Calculated properties

Within HISS, substitutional antimony on the germanium site (SbGe) in Cs3GeF7 (#127) (1/4 substitution) (remark: doubtful) is found to have a theoretical largest energy gap near the Fermi level of 3.156 eV. Within BEEF-vdW, substitutional calcium on the titanium site (CaTi) in LiNbO3-type TiMgO3 (1/8 substitution) is found to have a theoretical largest energy gap near the Fermi level of 2.569 eV and a theoretical highest occupied to lowest unoccupied eigenvalue gap of 0.364 eV. When undoped TiMgO3 (geikielite, R-3) is measured, the band gap is 3.7 eV. A neutral S vacancy (site 1 of 3) in K2Sn2S5 (C2/c) (36-atom cell) was studied in RS-DDH, where its theoretical largest energy gap near the Fermi level equals 1.746 eV and its theoretical highest occupied to lowest unoccupied eigenvalue gap equals 1.746 eV. Experiment gives undoped K2Sn2S5 (monoclinic, C2/c) a band gap of 2.36 eV. A neutral tellurium-site vacancy (VTe) (site 3 of 3) in ordered PbSe0.375Te0.625 (#25) (32-atom supercell) was studied in HSE, where its theoretical largest energy gap near the Fermi level equals 0.421 eV and its theoretical highest occupied to lowest unoccupied eigenvalue gap equals 0.421 eV. Within DD-RSH-CAM, ordered Hg0.5Zn0.5S0.5Se0.5 (#17) is found to have a theoretical largest energy gap near the Fermi level of 1.432 eV and a theoretical highest occupied to lowest unoccupied eigenvalue gap of 1.432 eV. Within LDA, a neutral phosphorus-site vacancy (VP) (site 6 of 7) in Al6BP7 (#160) (42-atom supercell) (remark: doubtful: the moment doesn't fit the electron count, so bands are partly filled on this k-mesh) is found to have a theoretical largest energy gap near the Fermi level of 0.840 eV and a theoretical highest occupied to lowest unoccupied eigenvalue gap of 0.000 eV. Ba3Fe3Si2NbO14 (P321) was studied in r²SCAN (remark: not the ground state), where its theoretical largest energy gap near the Fermi level equals 1.846 eV and its theoretical highest occupied to lowest unoccupied eigenvalue gap equals 1.846 eV. Within HSE, a neutral hydrogen-site vacancy (VH) (6-fold site) in Rb5H3Cl2 (#12) (30-atom supercell) is found to have a theoretical largest energy gap near the Fermi level of 2.493 eV, a theoretical highest occupied to lowest unoccupied eigenvalue gap of 1.066 eV, a M_tot per cell of 1 Bohr magnetons and a largest local spin magnetic moment μ_spin of 0.018 Bohr magnetons. ordered K0.5Na0.5SnCl3 (#146) was studied in HSE, where its theoretical largest energy gap near the Fermi level equals 3.343 eV and its theoretical highest occupied to lowest unoccupied eigenvalue gap equals 3.343 eV. Substitutional hafnium on the yttrium site (HfY) in CoY2S2Te2O14 (#2) (1/4 substitution) was studied in HSE12s (remark: doubtful), where its theoretical largest energy gap near the Fermi level equals 2.481 eV. Within GGA-PBEsol, substitutional titanium on the aluminum site (TiAl) (site 1 of 3) in ordered Ga0.25Al0.75Sb (#9) (1/12 substitution) (remark: doubtful) is found to have a theoretical largest energy gap near the Fermi level of 0.387 eV and a theoretical highest occupied to lowest unoccupied eigenvalue gap of 0.000 eV. Within GGA-PBEsol, BiInPt2Hf2 (#122) is found to have a theoretical largest energy gap near the Fermi level of 0.779 eV and a theoretical highest occupied to lowest unoccupied eigenvalue gap of 0.779 eV. Within GGA-PBEsol, substitutional germanium on the selenium site (GeSe) (site 1 of 3) in Ag3PSe4 (#31) (1/16 substitution) is found to have a theoretical largest energy gap near the Fermi level of 0.397 eV and a theoretical highest occupied to lowest unoccupied eigenvalue gap of 0.397 eV. Substitutional arsenic on the oxygen site (AsO) (site 6 of 8) in TiLaNO2 (#1) (6.25% As substitution) was studied in HISS (remark: doubtful), where its theoretical largest energy gap near the Fermi level equals 1.523 eV. Substitutional phosphorus on the oxygen site (PO) (next to 3 Al and 1 Mg) in ordered MgGa0.5Al1.5O4 (#160) (1/32 substitution) was studied in GGA-PBEsol (remark: doubtful), where its theoretical largest energy gap near the Fermi level equals 1.311 eV. Within GW (G₀W₀@r²SCAN), Ag substituting for Si in beta-Si3N4 (P63/m) (1 in 18) is found to have a theoretical largest energy gap near the Fermi level of 3.635 eV and a theoretical highest occupied to lowest unoccupied eigenvalue gap of 1.067 eV. In the lab, undoped Si3N4 (amorphous) shows a band gap of 5.0 eV (approximate value). PtN2 (Pa-3) was studied in HSE, where its theoretical largest energy gap near the Fermi level equals 2.478 eV and its theoretical highest occupied to lowest unoccupied eigenvalue gap equals 2.478 eV. Within r²SCAN, Be substituting for Sn in pyrite-type SnO2 (Pa-3) (1 in 16) is found to have a theoretical largest energy gap near the Fermi level of 0.820 eV and a theoretical highest occupied to lowest unoccupied eigenvalue gap of 0.572 eV. As measured, undoped SnO2 (phase not stated) has a band gap of 3.6 eV (bulk, approximate). Within LDA, a neutral selenium-site vacancy (VSe) (next to 4 Hg) in Hg3Cd3S4Se2 (#156) (36-atom supercell) (remark: doubtful) is found to have a theoretical largest energy gap near the Fermi level of 0.533 eV. Within HSE, substitutional arsenic on the carbon site (AsC) in TiSiC2 (#115) (1/16 substitution) is found to have a theoretical largest energy gap near the Fermi level of 1.377 eV and a theoretical highest occupied to lowest unoccupied eigenvalue gap of 0.000 eV. Within r²SCAN, a neutral Se-on-Te antisite (site 5 of 5) in Ge8SSe2Te5 (Pm) (32-atom cell) is found to have a theoretical largest energy gap near the Fermi level of 0.425 eV and a theoretical highest occupied to lowest unoccupied eigenvalue gap of 0.425 eV. A neutral Ge vacancy (next to 4 S, 1 Se and 1 Te) in Ge5S2Se2Te (Cm) (30-atom cell) was studied in HSE, where its theoretical largest energy gap near the Fermi level equals 0.702 eV and its theoretical highest occupied to lowest unoccupied eigenvalue gap equals 0.000 eV. Substitutional sulfur on the oxygen site (SO) (site 7 of 8) in Nb3AgO8 (#8) (12.5% S substitution) was studied in HSE, where its theoretical largest energy gap near the Fermi level equals 2.773 eV and its theoretical highest occupied to lowest unoccupied eigenvalue gap equals 2.773 eV. Within HSEsol+SOC, Ga3As2Sb (#4) is found to have a theoretical largest energy gap near the Fermi level of 0.759 eV and a theoretical highest occupied to lowest unoccupied eigenvalue gap of 0.759 eV. Substitutional lead on the gallium site (PbGa) (2-fold site) in Ga3Fe (#136) (4.17% Pb substitution) was studied in SOGGA (remark: doubtful: the moment doesn't fit the electron count, so bands are partly filled on this k-mesh), where its theoretical largest energy gap near the Fermi level equals 0.251 eV and its theoretical highest occupied to lowest unoccupied eigenvalue gap equals 0.000 eV. La substituting for Y in rock-salt YN (Fm-3m) (1 in 27) was studied in DD-r²SCANH+SOC, where its theoretical largest energy gap near the Fermi level equals 1.148 eV and its theoretical highest occupied to lowest unoccupied eigenvalue gap equals 1.148 eV. Experiment gives undoped YN (Fm-3m) a band gap of 1.5 eV. Within r²SCAN+SOC, ordered GaP0.125As0.75Sb0.125 (#8) is found to have a theoretical largest energy gap near the Fermi level of 0.465 eV and a theoretical highest occupied to lowest unoccupied eigenvalue gap of 0.465 eV. Within LDA, ordered Ge0.9Si0.1 (#8) is found to have a theoretical largest energy gap near the Fermi level of 0.220 eV and a theoretical highest occupied to lowest unoccupied eigenvalue gap of 0.220 eV. Within HSE12, substitutional mercury on the cadmium site (HgCd) (site 2 of 2) in ordered Cd0.75Zn0.25S (#115) (1/12 substitution) is found to have a theoretical largest energy gap near the Fermi level of 2.456 eV and a theoretical highest occupied to lowest unoccupied eigenvalue gap of 2.456 eV. Substitutional mercury on the cadmium site (HgCd) in CdK4Cl6 (#167) (1/4 substitution) was studied in DSH, where its theoretical largest energy gap near the Fermi level equals 6.760 eV and its theoretical highest occupied to lowest unoccupied eigenvalue gap equals 6.760 eV. Within r²SCAN, Sb substituting for Mn in MnO2 (Fd-3m) (1 in 8) (remark: not the ground state) is found to have a theoretical largest energy gap near the Fermi level of 1.510 eV and a theoretical highest occupied to lowest unoccupied eigenvalue gap of 0.000 eV. Experimentally, undoped MnO2 (phase not stated) has a band gap of 0.25 eV. Within HSE, substitutional sodium on the niobium site (NaNb) in wolframite-type NbScO4 (#13) (1/4 substitution) is found to have a theoretical largest energy gap near the Fermi level of 2.134 eV, a theoretical highest occupied to lowest unoccupied eigenvalue gap of 1.497 eV, a M_tot per cell of 4 Bohr magnetons and a largest local spin magnetic moment μ_spin of 0.834 Bohr magnetons. As measured, NbScO4 (P2/c) has an optical gap of 4.8 eV (from a fit with excitons, not a Tauc plot, at room temperature, by diffuse reflectance, on a powder).